Calculated properties

* ZrTaN2 in P-3m1, fixed ZrMoN2 cell: DFT (PBE) computed energy band gap 0.00 eV
* Zr2NbAl9 in C2/m: DFT (r2SCAN) volume per atom 16.8 Å³ per atom
* Pt2Ni2GeSi3 in Pm, -1.5% [100] uniaxial strain: WC computed energy band gap 0.00 eV
* Fe3CoPdNi in Cm, +2.4% uniaxial strain along [001]: DFT (PBEsol) lattice parameter along the a axis 8.024 Å, length of lattice vector b 3.529 Å, lattice parameter c 5.208 Å, D_calc 9.254 g cm⁻³, average nearest-neighbor distance 2.495 Å, shortest Ni nearest-neighbour distance 2.481 Å
* ordered MgS0.5Se0.5 in P3m1: DFT (PBE) bulk modulus B0 50 GPa
* SnWTe4 in P2/m: rev-vdW-DF2 density of states within about 0.2 eV of the Fermi energy 0.519 states/eV per atom, G_Hill 19.36 GPa, Hill Young's modulus EH 48.74 GPa
* GeSi2N4 in Pm: GFN1-xTB (tight binding) (remark: doubtful) electron effective mass 1.31 m0
* Bi2FeAlO6 in R-3, +1% biaxial strain parallel to (0001): LDA+U volume per atom 11.3 Å³ per atom
* ordered CdSe0.5Te0.5 in R3m: HSEsol computed energy band gap 0.86 eV
* h-ScN in P6_3/mmc: DFT (r2SCAN) (remark: without LO-TO splitting) highest optical phonon frequency at Γ 519 cm-1; vs experiment: ScN (Fm-3m): highest zone-centre phonon 340.7 cm⁻¹ (film, spectroscopic ellipsometry)
* HfNbS4, freestanding sheet, in-plane strain: +1%, biaxial: DFT (PBE) computed energy band gap 0.00 eV
* NbV3O8 in Cmmm: DFT (PBEsol) computed energy band gap 0.00 eV
* YScAl2O6 in P2_1/c: PW91 (remark: doubtful: it includes the strain energy of another functional's geometry) enthalpy of formation -3.19 eV/atom
* ScTaN2 in P63/mmc, +1.5% shear strain between [11-20] and [0001]: DFT (PBE) density of states within about 0.2 eV of the Fermi energy 0.016 states/eV per atom, energy difference ΔE with respect to the unstrained lattice 1.474 meV/atom, shear stress component 2.879 GPa
* ordered Cd0.5Zn0.5Te in R3m, +2% [11-20] uniaxial strain: MACE-MPA-0 (machine-learned potential) energy difference ΔE with respect to the unstrained lattice 1.642 meV/atom, uniaxial normal stress (compression negative) 0.785 GPa
* Ag2Ta2P3Cl3 in Amm2: WC computed energy band gap 0.00 eV
* Ag6SnSb in Pmm2, +2% biaxial strain parallel to (001): DFT (PBE) computed energy band gap 0.00 eV
* WVS2Se2 in P3m1: SCAN density of states within about 0.2 eV of the Fermi energy 0.113 states/eV per atom, spin polarization around the Fermi energy -59.47 %, largest on-site spin moment 1.001 μ_B
* InTe in P6_3/mmc, -0.8% [11-20] uniaxial strain: DFT-LDA energy difference ΔE with respect to the unstrained lattice 0.333 meV/atom, uniaxial normal stress (compression negative) -0.407 GPa
* HfTiZr2O8 in Immm: DFT (PBE) (remark: doubtful) harmonic mean of the directional hole effective masses 2.236 m0
* Mg2CdZnSe4 in P3m1: BLYP+D3(BJ) electron effective mass 0.14 m0
* GaTe, freestanding sheet, in-plane strain: +1%, biaxial: PET-OMat-S (machine-learned potential) energy difference ΔE with respect to the unstrained lattice 1.275 meV/atom, avg. in-plane σ2D (tension > 0) 0.483 N/m
* Au3Sb in Pmm2: DFT-LDA density of states within about 0.2 eV of the Fermi energy 0.306 states/eV per atom, mean magnitude of the group velocity on the Fermi surface 8.386 10⁵ m/s
* CdZn2O3 in Cm, under uniaxial strain of +2.25% in the [100] direction, other dimensions fixed: PBE+D3 energy difference ΔE with respect to the unstrained lattice 3.341 meV/atom, uniaxial normal stress (compression negative) 3.393 GPa
* Ga2AlPAs2 in P3m1: DFT (PBE) single-crystal elastic constant C13 31.09 GPa, single-crystal elastic constant C33 141.3 GPa, single-crystal elastic constant C44 38.25 GPa
* BAlN2 in P3m1: PBEsol0 computed energy band gap 6.19 eV
* CoAg in P-6m2, -2.4% [1-100] uniaxial strain: EAM (force field) volume per atom 14.2 Å³ per atom
* NbW4GeSi9 in I4mm: MACE-MPA-0 (machine-learned potential) volume per atom 13.9 Å³ per atom
* ZrPtSi in Pnma: DFT (PBE) (remark: without LO-TO splitting) highest optical phonon frequency at Γ 371 cm-1
* Heusler TiCo2Sn in Fm-3m: DFT (PBEsol) density of states within about 0.2 eV of the Fermi energy 0.450 states/eV per atom, mean magnitude of the group velocity on the Fermi surface 2.597 10⁵ m/s, spin polarization around the Fermi energy 26.43 %, largest on-site spin moment 0.983 μ_B; vs experiment: ordered moment 1.03 μB (for Co, Moment per Co)
* BiSb3Se2Te4 in R3m, -1.5% biaxial strain parallel to (0001): DFT-LDA volume per atom 29.5 Å³ per atom
* CrSi2 in I4/mmm: MACE-MPA-0 (machine-learned potential) G_Hill 144.6 GPa, Hill Young's modulus EH 352.3 GPa, energy relative to the P6422 phase -5.35 meV/atom, Poisson's ratio (Voigt–Reuss–Hill average) 0.218, isotropic aggregate VP 8.907 km s⁻¹, polycrystalline transverse sound velocity 5.349 km s⁻¹; vs experiment: CrSi2 (P6222): shear modulus 147 GPa, Young's modulus 354.6 GPa, Poisson's ratio 0.16 (single crystal)